Computed values

According to DFT-r2SCAN, CsRu(PO4)2 [P-3c1] has a maximum local magnetic moment of 1.49 Bohr magnetons, a μ0M of 0.00 T and an energy advantage of parallel spin alignment over the best alternative arrangement of -33 meV per magnetic atom. According to r2SCAN+U, Mn2FeReO8 [P2] has a crystal density of 6.31 g/cm^3, an energy above the lowest-energy combination of other phases of 77 meV atom⁻¹ and a DOS at EF of 0.01 per eV per atom. At the r2SCAN+rVV10 level, RaLu2O4 [Fd-3m] shows an E_form of -3.50 eV/atom. At the r2SCANh level, magnesium silicon nitride [R-3m] shows a calculated direct gap Eg^dir of 6.92 eV, a crystal density of 4.01 g/cm^3 and an energy above the lowest-energy combination of other phases of 288 meV atom⁻¹. In experiments on MgSiN2 (Pna21), the smallest direct gap is 6.35 eV (film, optical transmittance) and the density is 3.12 g/cm³ (X-ray density, X-ray powder diffraction). According to r2SCAN+rVV10, Au2IBr [C2/m] has a calculated direct gap Eg^dir of 2.27 eV. According to DFT-r2SCAN, YFe4Ge2 [P42/mnm] has a maximum local magnetic moment of 2.69 Bohr magnetons, a μ0M of 1.09 T, a magnitude of the spin polarization at the Fermi level of 31 % and an energy advantage of parallel spin alignment over the best alternative arrangement of 53 meV per magnetic atom. Experimentally, YFe4Ge2 (Pnnm) has an ordered moment of 0.63 μB (polycrystal, for Fe, 1.5 K, neutron powder diffraction). At the r2SCAN+rVV10 level, Rb2Tl8S5 [I422] shows a volume of 29.7 Å3/atom. According to DFT-r2SCAN, IrCuB [Fddd] has a total magnetic moment per atom of 0.00 Bohr magnetons per atom.